β-Ag2MoO4, on the r2SCAN structure; G0W0@PBE; calculated E_gap 3.6 eV; vs expt.: optical gap 3.38 eV (the highest of five samples, the lowest being 3.30 eV, at an unstated temperature, by diffuse reflectance, on a powder)
Sr3PaO6 [R-3]; hybrid DFT (HSE06); calculated E_gap 0.5 eV
tetragonal perovskite PbTiO3, on the r2SCAN structure; G0W0@r2SCAN, plus r2SCAN's shift by spin-orbit coupling; calculated E_gap 3.3 eV
CrON [C2/m]; DFT (r2SCAN); calculated E_gap 0.4 eV
Cs2LiNiCl6 [P-3m1]; hybrid DFT (HSE06); calculated E_gap 0.5 eV
Zn0.5Mn0.5S [F-43m], random alloy; hybrid DFT (HSE06); calculated E_gap 3.4 eV
Cu2MgSnTe4 [I-42m]; GW (G0W0@r2SCAN); calculated E_gap 0.9 eV
10H-PbI2 [P3m1]; r2SCAN+rVV10; calculated E_gap 2.6 eV; vs expt.: PbI2 (P-3m1): band gap 2.32 eV (298 K, direct)
Cd0.5Zn0.5SnAs2 [I-42d], random substitutional alloy; hybrid DFT (HSE06); calculated E_gap 0.5 eV
CuNb3O8 [P21/c], on the r2SCAN structure; G0W0@r2SCAN; calculated E_gap 1.2 eV; vs expt.: band gap 1.27 eV (powder, optical absorption edge)
Ca3V2O3S4 [P63]; hybrid DFT (HSE06); calculated E_gap 1.9 eV
Rb8I3Br4 [C2/m]; r2SCAN+rVV10; calculated E_gap 0.4 eV